First-principles data

r2SCAN meta-GGA predicts that Y2NiZn (P4/mmm) has an electronic DOS in a window of about ±0.2 eV centered on the Fermi energy of 0.588 states/eV per atom and an average band velocity magnitude at EF of 4.893 10⁵ m/s. PET-OMat-S (machine-learned potential) predicts that Y2PTe (P6_3/mmc) has an enthalpy of formation of -1.62 eV per atom. r2SCAN+SOC gives a neutral Zn antisite on the Cd site in CdHgZn2Te4 (Pmm2) (32-atom supercell, referenced to the pure elements) (remark: doubtful: it includes the strain energy of another functional's geometry) a ΔEf of 0.03 eV. DFT-LDA predicts that a neutral Ga-on-Tl antisite in Li2TlGaSe4 (I-4) (64-atom cell, from the pure elements) (remark: doubtful: it includes the strain energy of another functional's geometry) has a ΔEf of -0.99 eV. PET-OMat-S (machine-learned potential) gives RbCl3 (P-1) (remark: without LO-TO splitting) an ω_max(Γ) of 291 cm-1. r2SCAN meta-GGA predicts that Mg4RhGa (I4/mcm) has a length of lattice vector a of 6.504 Å and a c-axis lattice parameter of 10.85 Å. DFT (PBEsol) gives CaAg5In (I-4m2) an electronic DOS in a window of about ±0.4 eV centered on the Fermi energy of 0.377 states/eV per atom. HSE06+D3(BJ) gives a sheet of TiS2 (C2/m) (3 layers) a calculated band-gap energy of 0.62 eV. In experiments on TiS2 (P-3m1), the band gap is 1.0 eV (film, 1 layer, ARPES).